Simulation summary

We ran r2SCAN meta-GGA on BaMg₂Ge₂ (I4/mmm) and found that its r2SCAN plasma frequency is 1.93 eV, its r2SCAN square-wire resistivity ρ (w = 8 nm, T = 300 K) is 122.6 μΩ-cm, its phonon-limited resistivity at 77 K from the Ziman formula (r2SCAN) is 11.80 μΩ-cm, its Drude momentum relaxation time at room temperature calculated with r²SCAN is 20.3 fs, its r2SCAN relative temperature coefficient of the electron-phonon resistivity, d(ln ρ)/dT, at room temperature is 0.354 % per K and its maximum-to-minimum directional resistivity ratio is 1.11.
We ran r2SCAN meta-GGA on LaY₃Se₄ (R-3m) and found that its r2SCAN plasma frequency is 5.47 eV, its r2SCAN square-wire resistivity ρ (w = 8 nm, T = 300 K) is 48.8 μΩ-cm, its phonon-limited electrical resistivity at 77 K from the Ziman formula is 7.24 μΩ-cm, its Drude momentum relaxation time at room temperature calculated with r²SCAN is 4.6 fs, its r2SCAN relative temperature coefficient of the electron-phonon resistivity, d(ln ρ)/dT, at room temperature is 0.345 % per K and its maximum-to-minimum directional resistivity ratio from the r²SCAN functional is 1.11.
When ThPt₃B (P4mm) is calculated with the bands' velocities (r2SCAN, with PBEsol's spin-orbit correction), the r2SCAN plasma frequency is 4.17 eV.
We ran r2SCAN meta-GGA on PrAgZn (Imm2) and found that its r2SCAN plasma frequency is 3.62 eV, its r2SCAN square-wire resistivity ρ (w = 8 nm, T = 300 K) is 59.6 μΩ-cm, its phonon-limited resistivity at 77 K from the Ziman formula (r2SCAN) is 13.66 μΩ-cm, its electron mean free time in the Drude model at room temperature is 5.91 fs, its r2SCAN relative temperature coefficient of the electron-phonon resistivity, d(ln ρ)/dT, at room temperature is 0.342 % per K and its maximum-to-minimum directional resistivity ratio from the r²SCAN functional is 1.97.
We ran r2SCAN meta-GGA on BaLa3Se4 (R-3m) and found that its r2SCAN plasma frequency is 3.71 eV, its r2SCAN square-wire resistivity ρ (w = 8 nm, T = 300 K) is 51.1 μΩ-cm, its phonon-limited electrical resistivity at 77 K from the Ziman formula is 7.60 μΩ-cm, its Drude momentum relaxation time at room temperature calculated with r²SCAN is 9.4 fs, its r2SCAN relative temperature coefficient of the electron-phonon resistivity, d(ln ρ)/dT, at room temperature is 0.346 % per K and its maximum-to-minimum directional resistivity ratio from the r²SCAN functional is 1.63.
We ran r2SCAN meta-GGA on SrMg5Sn2 (Immm) and found that its r2SCAN plasma frequency is 2.58 eV, its r2SCAN square-wire resistivity ρ (w = 8 nm, T = 300 K) is 75.7 μΩ-cm, its phonon-limited resistivity at 77 K from the Ziman formula (r2SCAN) is 8.91 μΩ-cm, its Drude momentum relaxation time at room temperature calculated with r²SCAN is 13.6 fs, its temperature coefficient of resistivity (TCR) due to electron-phonon scattering at room temperature is 0.360 % per K and its maximum-to-minimum directional resistivity ratio from the r²SCAN functional is 1.58.
When TbNiIn₂ (Cmcm) is calculated with r2SCAN meta-GGA, the r2SCAN plasma frequency is 3.68 eV, the r2SCAN square-wire resistivity ρ (w = 8 nm, T = 300 K) is 30.8 μΩ-cm, the phonon-limited resistivity at 77 K from the Ziman formula (r2SCAN) is 4.99 μΩ-cm, the electron mean free time in the Drude model at room temperature is 14.16 fs, the r2SCAN relative temperature coefficient of the electron-phonon resistivity, d(ln ρ)/dT, at room temperature is 0.348 % per K and the maximum-to-minimum directional resistivity ratio from the r²SCAN functional is 1.80.
We ran r2SCAN meta-GGA on ErNi₂P₂ (I4/mmm) and found that its r2SCAN plasma frequency is 4.28 eV, its r2SCAN square-wire resistivity ρ (w = 8 nm, T = 300 K) is 25.9 μΩ-cm, its phonon-limited resistivity at 77 K from the Ziman formula (r2SCAN) is 2.26 μΩ-cm, its Drude momentum relaxation time at room temperature calculated with r²SCAN is 15.5 fs, its r2SCAN relative temperature coefficient of the electron-phonon resistivity, d(ln ρ)/dT, at room temperature is 0.382 % per K and its maximum-to-minimum directional resistivity ratio is 1.50.
We ran r2SCAN meta-GGA on Na₂Pd₄Ga₃ (Cmce) and found that its r2SCAN plasma frequency is 3.70 eV, its r2SCAN square-wire resistivity ρ (w = 8 nm, T = 300 K) is 38.3 μΩ-cm, its phonon-limited resistivity at 77 K from the Ziman formula (r2SCAN) is 5.22 μΩ-cm, its Drude momentum relaxation time at room temperature calculated with r²SCAN is 13.3 fs, its r2SCAN relative temperature coefficient of the electron-phonon resistivity, d(ln ρ)/dT, at room temperature is 0.349 % per K and its maximum-to-minimum directional resistivity ratio is 2.03.
We ran the bands' velocities (r2SCAN, with PBEsol's spin-orbit correction) on Ti2ReB2 (P4/mbm) and found that its r2SCAN plasma frequency is 3.78 eV.
When Sm₂PdAs₂ (P6₃/mmc) is calculated with r2SCAN meta-GGA, the r2SCAN plasma frequency is 1.92 eV, the r2SCAN square-wire resistivity ρ (w = 8 nm, T = 300 K) is 141.7 μΩ-cm, the phonon-limited electrical resistivity at 77 K from the Ziman formula is 25.46 μΩ-cm, the Drude momentum relaxation time at room temperature calculated with r²SCAN is 11.3 fs, the r2SCAN relative temperature coefficient of the electron-phonon resistivity, d(ln ρ)/dT, at room temperature is 0.344 % per K and the maximum-to-minimum directional resistivity ratio from the r²SCAN functional is 4.03.
When LaTh₃N₄ (Cmmm) is calculated with the bands' velocities (r2SCAN, with PBEsol's spin-orbit correction), the r2SCAN plasma frequency is 4.88 eV.
We ran r2SCAN meta-GGA on Ho₃Cu₄Ge₄ (Immm) and found that its r2SCAN plasma frequency is 3.26 eV, its electron mean free time in the Drude model at room temperature is 22.3 fs, its temperature coefficient of resistivity (TCR) due to electron-phonon scattering at room temperature is 0.356 % per K, its maximum-to-minimum directional resistivity ratio is 2.43 and its phonon-limited resistivity along the most conductive direction at room temperature is 13.78 μΩ-cm.
We ran the bands' velocities (r2SCAN, with PBEsol's spin-orbit correction) on ordered Hf₀.₈Ti₀.₂N (R-3m) and found that its r2SCAN plasma frequency is 7.37 eV.
When dihafnium silicide (I4/mcm) is calculated with the bands' velocities (r2SCAN, with PBEsol's spin-orbit correction), the r2SCAN plasma frequency is 3.47 eV.
When HoPt4B (P6/mmm) is calculated with r2SCAN meta-GGA, the r2SCAN plasma frequency is 4.36 eV, the r2SCAN square-wire resistivity ρ (w = 8 nm, T = 300 K) is 23.8 μΩ-cm, the phonon-limited resistivity at 77 K from the Ziman formula (r2SCAN) is 6.63 μΩ-cm, the Drude momentum relaxation time at room temperature calculated with r²SCAN is 8.4 fs, the r2SCAN relative temperature coefficient of the electron-phonon resistivity, d(ln ρ)/dT, at room temperature is 0.350 % per K and the maximum-to-minimum directional resistivity ratio from the r²SCAN functional is 2.83.
When Y₂Ni₃Si₅ (Ibam) is calculated with r2SCAN meta-GGA, the r2SCAN plasma frequency is 3.37 eV, the r2SCAN square-wire resistivity ρ (w = 8 nm, T = 300 K) is 37.0 μΩ-cm, the phonon-limited resistivity at 77 K from the Ziman formula (r2SCAN) is 2.50 μΩ-cm, the electron mean free time in the Drude model at room temperature is 18.6 fs, the r2SCAN relative temperature coefficient of the electron-phonon resistivity, d(ln ρ)/dT, at room temperature is 0.398 % per K and the maximum-to-minimum directional resistivity ratio from the r²SCAN functional is 1.85.
We ran r2SCAN meta-GGA on antiperovskite Ti₃InC and found that its r2SCAN plasma frequency is 2.88 eV, its r2SCAN square-wire resistivity ρ (w = 8 nm, T = 300 K) is 65.4 μΩ-cm, its phonon-limited resistivity at 77 K from the Ziman formula (r2SCAN) is 5.21 μΩ-cm, its Drude momentum relaxation time at room temperature calculated with r²SCAN is 13.7 fs, its r2SCAN relative temperature coefficient of the electron-phonon resistivity, d(ln ρ)/dT, at room temperature is 0.389 % per K and its maximum-to-minimum directional resistivity ratio from the r²SCAN functional is 1.00.
We ran the bands' velocities (r2SCAN, with PBEsol's spin-orbit correction) on Ti₅Re₄Al (P4/m) (spin-orbit: if heavy) and found that its r2SCAN plasma frequency is 3.30 eV.
When Pt7Sb (Fm-3m) is calculated with the bands' velocities (r2SCAN, with PBEsol's spin-orbit correction), the r2SCAN plasma frequency is 3.16 eV.
We ran r2SCAN meta-GGA on V₂B₃ (Cmcm) and found that its r2SCAN plasma frequency is 4.60 eV, its r2SCAN square-wire resistivity ρ (w = 8 nm, T = 300 K) is 20.4 μΩ-cm, its phonon-limited resistivity at 77 K from the Ziman formula (r2SCAN) is 0.48 μΩ-cm, its Drude momentum relaxation time at room temperature calculated with r²SCAN is 17.8 fs, its r2SCAN relative temperature coefficient of the electron-phonon resistivity, d(ln ρ)/dT, at room temperature is 0.489 % per K and its maximum-to-minimum directional resistivity ratio from the r²SCAN functional is 1.57.
We ran r2SCAN meta-GGA on NbPd2Te3 (P21/m) and found that its r2SCAN plasma frequency is 2.20 eV, its r2SCAN square-wire resistivity ρ (w = 8 nm, T = 300 K) is 75.6 μΩ-cm, its phonon-limited resistivity at 77 K from the Ziman formula (r2SCAN) is 27.68 μΩ-cm, its electron mean free time in the Drude model at room temperature is 7.64 fs, its r2SCAN relative temperature coefficient of the electron-phonon resistivity, d(ln ρ)/dT, at room temperature is 0.345 % per K and its maximum-to-minimum directional resistivity ratio from the r²SCAN functional is 12.00.
We ran r2SCAN meta-GGA on rock-salt HfN (Fm-3m) and found that its r2SCAN plasma frequency is 9.32 eV, its r2SCAN square-wire resistivity ρ (w = 8 nm, T = 300 K) is 21.9 μΩ-cm, its phonon-limited resistivity at 77 K from the Ziman formula (r2SCAN) is 2.25 μΩ-cm, its Drude momentum relaxation time at room temperature calculated with r²SCAN is 3.6 fs, its r2SCAN relative temperature coefficient of the electron-phonon resistivity, d(ln ρ)/dT, at room temperature is 0.399 % per K and its maximum-to-minimum directional resistivity ratio from the r²SCAN functional is 1.00. Experimentally, HfN (Fm-3m) has a plasma energy of 8.01 eV (film, 295 K, Drude-Lorentz fit to published optical spectra).
When Hf₃InN (Cmcm) is calculated with r2SCAN meta-GGA, the r2SCAN plasma frequency is 3.80 eV, the r2SCAN square-wire resistivity ρ (w = 8 nm, T = 300 K) is 23.4 μΩ-cm, the phonon-limited resistivity at 77 K from the Ziman formula (r2SCAN) is 5.20 μΩ-cm, the Drude momentum relaxation time at room temperature calculated with r²SCAN is 11.1 fs, the temperature coefficient of resistivity (TCR) due to electron-phonon scattering at room temperature is 0.370 % per K and the maximum-to-minimum directional resistivity ratio from the r²SCAN functional is 4.66.
When Tm₄HgS₂ (Cmcm) is calculated with r2SCAN meta-GGA, the r2SCAN plasma frequency is 2.85 eV, the r2SCAN square-wire resistivity ρ (w = 8 nm, T = 300 K) is 51.2 μΩ-cm, the phonon-limited electrical resistivity at 77 K from the Ziman formula is 14.00 μΩ-cm, the Drude momentum relaxation time at room temperature calculated with r²SCAN is 8.7 fs, the r2SCAN relative temperature coefficient of the electron-phonon resistivity, d(ln ρ)/dT, at room temperature is 0.350 % per K and the maximum-to-minimum directional resistivity ratio from the r²SCAN functional is 3.74.
We ran the bands' velocities (r2SCAN, with PBEsol's spin-orbit correction) on Hf₂ZnN (Cmcm) and found that its r2SCAN plasma frequency is 3.37 eV.
We ran r2SCAN meta-GGA on Ho₃S₄ (Cmmm) and found that its r2SCAN plasma frequency is 3.83 eV, its r2SCAN square-wire resistivity ρ (w = 8 nm, T = 300 K) is 48.7 μΩ-cm, its phonon-limited resistivity at 77 K from the Ziman formula (r2SCAN) is 3.87 μΩ-cm, its Drude momentum relaxation time at room temperature calculated with r²SCAN is 13.4 fs, its r2SCAN relative temperature coefficient of the electron-phonon resistivity, d(ln ρ)/dT, at room temperature is 0.368 % per K and its maximum-to-minimum directional resistivity ratio from the r²SCAN functional is 1.19.
We ran the bands' velocities (r2SCAN, with PBEsol's spin-orbit correction) on LuZr₂N₃ (Immm) and found that its r2SCAN plasma frequency is 6.85 eV.
When ZrRu3C (Pm-3m) is calculated with r2SCAN meta-GGA, the r2SCAN plasma frequency is 4.18 eV, the r2SCAN square-wire resistivity ρ (w = 8 nm, T = 300 K) is 36.9 μΩ-cm, the phonon-limited resistivity at 77 K from the Ziman formula (r2SCAN) is 1.35 μΩ-cm, the Drude momentum relaxation time at room temperature calculated with r²SCAN is 24.2 fs, the r2SCAN relative temperature coefficient of the electron-phonon resistivity, d(ln ρ)/dT, at room temperature is 0.380 % per K and the maximum-to-minimum directional resistivity ratio from the r²SCAN functional is 1.00.
We ran r2SCAN meta-GGA on Sc₃CuGa₃ (C2/m) and found that its r2SCAN plasma frequency is 2.55 eV, its r2SCAN square-wire resistivity ρ (w = 8 nm, T = 300 K) is 62.0 μΩ-cm, its phonon-limited electrical resistivity at 77 K from the Ziman formula is 9.08 μΩ-cm, its Drude momentum relaxation time at room temperature calculated with r²SCAN is 12.0 fs, its r2SCAN relative temperature coefficient of the electron-phonon resistivity, d(ln ρ)/dT, at room temperature is 0.366 % per K and its maximum-to-minimum directional resistivity ratio from the r²SCAN functional is 2.25.
We ran r2SCAN meta-GGA on ScTi₂N₃ (Immm) and found that its r2SCAN plasma frequency is 6.08 eV, its r2SCAN square-wire resistivity ρ (w = 8 nm, T = 300 K) is 25.3 μΩ-cm, its phonon-limited resistivity at 77 K from the Ziman formula (r2SCAN) is 1.28 μΩ-cm, its Drude momentum relaxation time at room temperature calculated with r²SCAN is 6.9 fs, its r2SCAN relative temperature coefficient of the electron-phonon resistivity, d(ln ρ)/dT, at room temperature is 0.454 % per K and its maximum-to-minimum directional resistivity ratio from the r²SCAN functional is 1.30.
We ran r2SCAN meta-GGA on Zr4CN3 (R-3m) and found that its r2SCAN plasma frequency is 6.98 eV, its r2SCAN square-wire resistivity ρ (w = 8 nm, T = 300 K) is 26.2 μΩ-cm, its phonon-limited resistivity at 77 K from the Ziman formula (r2SCAN) is 1.47 μΩ-cm, its electron mean free time in the Drude model at room temperature is 5.93 fs, its r2SCAN relative temperature coefficient of the electron-phonon resistivity, d(ln ρ)/dT, at room temperature is 0.437 % per K and its maximum-to-minimum directional resistivity ratio from the r²SCAN functional is 1.29.